- cubic TiO2 (space group Fm-3m, cubic), at the lattice parameters of HfO2: PBEsol calculated Eg^dir 1.535 eV; vs lab value: unstrained TiO2 (anatase, I41/amd): smallest direct gap 3.98 eV (experiment quoted from earlier work)
- ZnSiBr6, two-dimensional structure: PBE calculated Eg^dir 2.359 eV